With DFT (r2SCAN), we obtain for Fe2TeSeS2 in Pm (at p = 4 GPa) a volume of 15.9 Å³/atom.

Calculations on S in P21/c (+1% biaxial strain in the (010) plane) with rev-vdW-DF2 yield a volume of 24.1 Å³/atom. As measured, unstrained S (P21/c) has a volume of 24.41 Å³/atom (diffraction).

With PET-MAD-S 1.6+D3(BJ) (machine-learned potential), we obtain for C11H15CuCl2N2O2 in P1 (at 4 GPa) a volume of 8.2 Å³/atom.

With PET-OMAD-S (machine-learned potential), we obtain for Mo2Al3 in I4/mmm a volume of 15.2 Å³/atom.

With MS-PBEl, we obtain for ScAgTe2 in P3m1 a volume of 29.3 Å³/atom.

With DFT (PBEsol), we obtain for Rh3Au5 in I-4m2 a volume of 15.6 Å³/atom.

With DFT (PBEsol), we obtain for TaNbP2 in Pc a volume of 15.5 Å³/atom.

Calculations on germanium telluride (GeTe) in Pmma with r²SCAN+D3(BJ) yield a volume of 34.2 Å³/atom. As measured, GeTe (Fm-3m) has a volume of 27.27 Å³/atom (diffraction).

Calculations on BiH3 in Ama2 with sX-LDA yield a volume of 16.3 Å³/atom.

With DFT (r2SCAN), we obtain for Sn3Bi2Se3Te3 in C2/m (under biaxial strain of +2% in the (010) plane) a volume of 32.3 Å³/atom.

Calculations on MnAgCuAl in F-43m (under biaxial strain of +2% in the (001) plane) with MACE-MPA-0 (machine-learned potential) yield a volume of 15.0 Å³/atom.

Calculations on Ni5GaP in P4/mmm (-1% biaxial strain in the (100) plane) with DFT (PBEsol) yield a volume of 11.1 Å³/atom.